Computed values

compound, space group, case, lab value, theory, volume [Å³/atom]
Ba5Ti4MoO15, Cmmm, -, -, DFT (r2SCAN), 12.9
Pb4O2SBr2, C2/m, -, -, r2SCAN+rVV10, 25.2
SrV0.25Ru0.75O3, Pm-3m, substitutionally disordered alloy, -, r2SCAN+U, 12.0
LuHI2, P6_3/mmc, -, -, r2SCAN+rVV10, 25.3
C12H10N2O4SZn, C2/c, -, -, r2SCAN+rVV10, 9.9
BaGdCo2O5, P4/mmm, -, -, r2SCAN+U, 12.8
Ti3ScCo4Ge7, I4/mmm, random alloy, -, DFT (r2SCAN), 14.0
double perovskite Sr2CaTeO6, -, -, volume = 13.91 Å³/atom (diffraction), DFT (r2SCAN), 13.9
Y3Ga5O12, Ia-3d, -, volume = 11.55 Å³/atom (diffraction), DFT (r2SCAN), 11.6
YCrO4, I4_1/a, -, YCrO4 (I41/amd): volume = 13.17 Å³/atom (diffraction), r2SCAN+U, 11.7
GeSe0.208S1.792, Fdd2, substitutionally disordered alloy, -, r2SCAN+rVV10, 25.8
MgMoN2, P6_3/mmc, -, "volume = 9.68 Å³/atom (298 K, diffraction)", DFT (r2SCAN), 9.6
Al0.746Rh0.254, Fm-3m, substitutionally disordered alloy, -, DFT (r2SCAN), 14.7
ZnNi2O3(O2), C2/m, -, -, DFT (r2SCAN), 10.6
BaCaRh2Ge2, P4mm, -, -, r2SCAN+rVV10, 23.9
Mn5Si0.75Ge2.25, P6_3/mcm, substitutionally disordered alloy, -, DFT (r2SCAN), 13.6
NiAs-type MgTe, -, -, MgTe (P63mc): volume = 32.42 Å³/atom (diffraction), r2SCAN+rVV10, 26.0
Bi2Te2O5(TeO3)2, P2_1/c, -, volume = 15.40 Å³/atom (diffraction), DFT (r2SCAN), 15.6
CrGeTe3, R-3, -, "volume = 27.36 Å³/atom (270 K, diffraction)", r2SCAN+rVV10, 28.3
Cu2ZnSn0.25Ge0.75S4, I-4, substitutionally disordered alloy, -, DFT (r2SCAN), 18.9
Y0.125Gd0.875TiO3, Pnma, substitutionally disordered alloy, -, r2SCAN+U, 11.8
Pt0.857W0.143Se2, P-3m1, random alloy, -, r2SCAN+rVV10, 21.8
BaSr2FeO5, Immm, -, -, DFT (r2SCAN), 14.8
Sr0.969Cr0.031O, Fm-3m, substitutionally disordered alloy, -, DFT (r2SCAN), 17.0